1. Ce2Zn5Sn (Cmcm): r²SCAN average volume per atom 20.9 Å^3/atom [experiment: volume = 21.32 Å³/atom (200 K, diffraction)]
2. Mg2CuZn (Cmcm): r²SCAN average volume per atom 16.6 Å^3/atom
3. MgPd2Au (P4/mmm): r²SCAN average volume per atom 15.8 Å^3/atom
4. VCr3Mn2 (Cm): r²SCAN average volume per atom 13.5 Å^3/atom
5. ordered Zr0.25Ti0.75Ir (P4/mmm): r²SCAN average volume per atom 15.6 Å^3/atom
6. Mg9In4 (I4/m): r²SCAN average volume per atom 22.5 Å^3/atom
7. TiO (Pmm2): r²SCAN+U average volume per atom 12.5 Å^3/atom [experiment: TiO (Fm-3m): volume = 9.11 Å³/atom (diffraction)]
8. Rb2KUCl8 (P2/m): r²SCAN+U average volume per atom 38.2 Å^3/atom
9. Ni3VSe3S (R3m): r²SCAN average volume per atom 19.5 Å^3/atom
10. YAg2Al5 (Immm): r²SCAN average volume per atom 18.7 Å^3/atom
11. Sr4FeMoO8 (C2/m): r²SCAN+U average volume per atom 13.9 Å^3/atom
12. Sr3Zn3Ge2 (Cmcm): r²SCAN average volume per atom 26.3 Å^3/atom
13. Na2PrSmSe4 (P2/m): r²SCAN+rVV10 average volume per atom 26.7 Å^3/atom
14. YAg4In (F-43m): r²SCAN average volume per atom 20.0 Å^3/atom
15. RhAgZn4 (C2/m): r²SCAN average volume per atom 14.3 Å^3/atom
16. Sc12Fe6In (Im-3): r²SCAN average volume per atom 19.9 Å^3/atom
17. NiSeO3·2H2O (P21/c): r²SCAN+U average volume per atom 9.5 Å^3/atom [experiment: volume = 9.51 Å³/atom (diffraction)]
18. Ti4VSiSb2 (I4/mcm): r²SCAN average volume per atom 16.9 Å^3/atom
19. Mn2Pd3Sb (P-3m1): r²SCAN average volume per atom 16.1 Å^3/atom
20. ordered Hf0.5Zr2.5C2 (C2/m): r²SCAN average volume per atom 15.5 Å^3/atom
21. C6H9BrN4O (P-1): r²SCAN+rVV10 average volume per atom 10.3 Å^3/atom [experiment: volume = 10.99 Å³/atom (223 K, diffraction)]
22. KAuPuSe3 (Cmcm): r²SCAN+rVV10 average volume per atom 26.7 Å^3/atom
23. K2H2Se (C2/c): r²SCAN average volume per atom 22.8 Å^3/atom
24. Y2Pd9Sb3 (C2/c): r²SCAN average volume per atom 18.2 Å^3/atom
25. NaTl2USe4 (P2/m): r²SCAN+rVV10 average volume per atom 28.4 Å^3/atom
26. Y3Bi2P (P-3m1): r²SCAN+rVV10 average volume per atom 28.0 Å^3/atom
27. Nb3Mo4Cr (P4/mmm): r²SCAN average volume per atom 15.9 Å^3/atom
28. SrZn(SeO4)2 (R-3): r²SCAN average volume per atom 12.8 Å^3/atom
29. Y2NiCu (P21/m): r²SCAN average volume per atom 20.7 Å^3/atom
30. Ti4NbNi4P4 (I4/m): r²SCAN average volume per atom 12.9 Å^3/atom
31. La2Ir5Ge3 (Ibam): r²SCAN average volume per atom 18.8 Å^3/atom
32. Ti2CSe (P63/mmc): r²SCAN average volume per atom 13.4 Å^3/atom